{"compound": "EuPtSb", "space_group": "F-43m", "method": "r2SCAN meta-GGA", "volume per atom [Å³/atom]": 25.5}
{"compound": "LiHgReO4", "space_group": "F-43m", "method": "r2SCAN meta-GGA", "volume per atom [Å³/atom]": 22.0}
{"compound": "MoSBr", "space_group": "F-43m", "method": "r2SCAN meta-GGA", "electronic dielectric permittivity εel (r2SCAN meta-GGA)": 7.54}
{"compound": "NiCrF6", "space_group": "I4/m", "method": "r²SCAN+U", "max. atomic moment [μB]": 1.74, "μ0M [T]": 0.44, "energy gain of the FM state over the most stable alternative spin configuration [meV per magnetic atom]": 12}
{"compound": "Tl2Sn2S5", "space_group": "R3", "method": "r2SCAN meta-GGA", "theoretical lowest direct bandgap [eV]": 2.22, "experiment": "Tl2Sn2S5 (C2/c): band gap = 1.17 eV"}
{"compound": "PbSb2Te4", "space_group": "R-3m", "method": "rev-vdW-DF2", "volume per atom [Å³/atom]": 33.0}
{"compound": "RbAgF2", "space_group": "Cmcm", "method": "r2SCAN meta-GGA", "theoretical density [g/cm3]": 5.08, "energy relative to competing phases [meV/atom]": 22, "energy of cohesion [eV per atom]": 3.35}
{"compound": "CsIO4 (caesium metaperiodate)", "space_group": "I41/amd", "method": "r2SCAN meta-GGA", "volume per atom [Å³/atom]": 24.9, "experiment": "CsIO4 (Pnma): volume = 21.20 Å³/atom (diffraction)"}